nitrosyl hexafluorophosphate in R3; rev-vdW-DF2; cell volume per atom 12.2 Å³/atom
Cu4SI2 in C2; r2SCAN+D4; cell volume per atom 21.8 Å³/atom
PdNb$_{2}$O$_{6}$ in Immm; r²SCAN; cell volume per atom 12.3 Å³/atom
Lu$_{2}$ZrSb$_{2}$ in Pnma; r2SCAN+rVV10; cell volume per atom 25.6 Å³/atom
CdInAlTe$_{4}$ in I-4; r2SCAN+rVV10; cell volume per atom 33.5 Å³/atom
CsLuZnSe$_{3}$ in Cmcm; HSE; cell volume per atom 30.1 Å³/atom
ErVO4 in I41/a; r²SCAN; cell volume per atom 11.5 Å³/atom; vs measured: ErVO4 (I41/amd): volume 13.17 Å³/atom (diffraction)
KMgAlF$_{6}$ in Imma; r2SCAN+rVV10; cell volume per atom 13.4 Å³/atom